Computed values

At the vdW-DF3-opt1 level, monoclinic Zn₄AsPN₆ [Cm] shows a me* of 0.25 m0.

At the PBEsol+D3(BJ) level, rhombohedral Zn₂Mg₂S₃Te [R3m] (+1.5% biaxial strain in (0001), no Poisson relaxation) shows an E_strained − E_unstrained of 4.068 meV atom⁻¹ and a mean biaxial stress (tension positive) of 1.981 GPa.

According to r2SCAN, monoclinic AgBS₂ [C2/m] (remark: without LO-TO splitting) has a top zone-centre optical mode of 926 1/cm.

At the LAK level, monoclinic SnBePAs [Cc] shows a formation energy per atom of -0.2 eV atom⁻¹.

According to MACE-MPA-0 (machine-learned potential), monoclinic Sn₅GeSi₃C₃ [Cm] has a longitudinal wave speed cL in a polycrystal of 5.040 km s⁻¹, an aggregate shear-wave velocity VS of 2.514 km s⁻¹ and an elastic-constant Debye temperature TD of 306.6 K.

According to vdW-DF-cx, rhombohedral InAuSe₂ [R3m] has a calculated electronic band gap of 0.0 eV.

At the PBEsol level, hexagonal NbZrN₂ [P6̄] (lattice fixed to that of ZrWN₂) shows a ρab (phonon-limited, 300 K) of 99.37 μΩ·cm, a c-axis resistivity due to electron-phonon scattering at room temperature of 48.27 μΩ·cm, a λe-ph of 0.529 and an electronic MFP λe (T = 300 K) of 3.358 nm.

At the PET-MAD-S 1.6 (machine-learned potential) level, perovskite MgKF₃ (applied [001]–[110] shear of +1.12%) shows an E_strained − E_unstrained of 0.253 meV atom⁻¹ and a shear stress σs of 0.572 GPa.

According to r2SCAN, tetragonal Ga₂Zr₃Sc [P4̄m2] has a c-axis resistivity–mean free path product of 28.74 10⁻¹⁶ Ω m².

In the lab, NaFeO2 (R-3m) shows a saturation moment per atom of 1.25 μB (in a saturating field, pulsed-field magnetization to 25 T). At the r2SCAN level, alpha-NaFeO2 [R-3m] (remark: not the ground state) shows a net spin moment of 1.2 μB per atom.

According to PET-OMat-S (machine-learned potential), rhombohedral BiZn₃Ca₃As₂H₃ [R3] has a formation energy per atom of -0.6 eV atom⁻¹.

At the HSE06 level, orthorhombic W₂TiC₂ [Immm] shows a N(E) within ~0.2 eV of EF of 0.326 states/eV per atom, a modulus of rigidity (Hill average) of 160.6 GPa, a polycrystalline Young's modulus (Hill) of 404.2 GPa, a Poisson's ratio (Voigt–Reuss–Hill average) of 0.258, a longitudinal wave speed cL in a polycrystal of 6.255 km s⁻¹ and an aggregate shear-wave velocity VS of 3.570 km s⁻¹.

According to HSE12+SOC, YLu5WO12 [P1] has a calculated electronic band gap of 4.7 eV.

At the PBEsol level, L12 Co₃Ti [Pm3̄m] shows a lowest zone-center optical phonon frequency (negative if imaginary) of 200.0 1/cm.

According to GW (G₀W₀@PBEsol), Zn2PbSeS3 [Cm] (on the lattice of Zn2SnSeS3) has a calculated direct gap Eg,dir of 1.327 eV.

At the r2SCAN level, ScZn2Ge [P4/mmm] shows a crystal density of 6.318 g/cm^3, an average nearest-neighbor distance ⟨dNN⟩ of 2.789 Å, a unit-cell edge length a of 3.944 Å, a c lattice constant of 4.196 Å and a mean Sc-site bond distance (CN = 12) of 2.849 Å.

At the PBEsol level, rhombohedral MgS [R3m] shows a calculated direct gap Eg,dir of 3.312 eV.

At the MACE-MPA-0+D3(BJ) (machine-learned potential) level, VIn3O4Cl4 [Fmm2] shows an incompressibility of 25 GPa.

According to TPSS, CsCuCdTe2 [Cmme] (remark: doubtful) has a me* of 0.45 m0.

At the HSEsol level, monoclinic Sc₂Se₂O₆ClF [Pm] shows a calculated direct gap Eg,dir of 5.659 eV.

According to MS-B86bl, Cd2Hg3Se5 [R3m] has a volume per atom of 30 A^3/atom.

At the r2SCAN level, hexagonal PdTiAs [P6̄2m] shows a volume per atom of 16 A^3/atom.

At the AM05 level, cubic ZrMnF₆ [Fm3̄m] (lattice fixed to that of MnTiF₆) shows a net spin moment of 0.6 μB per atom.

According to PBEsol, tetragonal GaBP₂ [P4̄m2] has a lowest zone-center optical phonon frequency (negative if imaginary) of 162.5 1/cm.

According to LDA, trigonal IrRuMoO₆ [P3m1] (biaxial ε∥ = +0.5%, (0001) plane) has a net spin moment of 0.2 μB per atom.

In the lab, ZnS (4H, P63mc) at ambient pressure shows a band gap of 3.85 eV. At the HSE06 level, 4H-ZnS (under 7.5 GPa pressure) shows a calculated electronic band gap of 3.7 eV.

At the r2SCAN level, AgInS2 [P3m1] shows a formation energy per atom of -0.5 eV atom⁻¹.

According to WC, monoclinic NaICl₂ [C2/c] (biaxial ε∥ = +2%, (001) plane) has a volume per atom of 31 A^3/atom.

According to PBEsol, monoclinic Cu₂SrSiSe₂Te₂ [C2] has a volume per atom of 25 A^3/atom.

According to r2SCAN, rhombohedral ReRbCl₆ [R3̄] (biaxial ε∥ = +0.5%, (101̄0) plane) has a lowest zone-center optical phonon frequency (negative if imaginary) of 43.40 1/cm.

At the LDA level, MnP-type PtGe shows a N(E) within ~0.2 eV of EF of 0.239 states/eV per atom.

According to PBEsol, rhombohedral Ti₂Se₃ [R3̄c] (biaxial ε∥ = -0.5%, (0001) plane) (remark: without LO-TO splitting) has a top zone-centre optical mode of 311 1/cm.